DFT results

compound, symmetry, functional, volume per atom [Å³/atom], expt.
monoclinic CoAgF3, C2/c, r2SCAN+U, 12.5, -
orthorhombic MgB4C2N2, Pmc2_1, r2SCAN meta-GGA, 9.8, -
rhombohedral ScY3O6, R-3, r2SCAN+U, 14.1, -
rhombohedral Al6Mg19O28, R-3m, r2SCANh, 9.2, -
trigonal LuNaF4, P3, r2SCAN meta-GGA, 11.6, -
orthorhombic BiIr4As3, Imm2, r2SCAN meta-GGA, 17.4, -
hematite (Fe2O3), -, r2SCAN meta-GGA, 10.3, volume 10.09 Å³/atom (diffraction)
cubic BiCaLi2, Fm-3m, r2SCAN meta-GGA, 23.4, -
tetragonal TiCu4S4, I-42m, r2SCAN meta-GGA, 17.2, -
1T-LiTiS2, P-3m1, r2SCAN meta-GGA, 16.1, volume 16.03 Å³/atom (diffraction)
BaZrB2O6, C2, r2SCAN meta-GGA, 11.1, BaZrB2O6 (R3c): volume 13.07 Å³/atom (diffraction)
cubic GaCeCs2I6, Fm-3m, r2SCAN+U, 49.9, -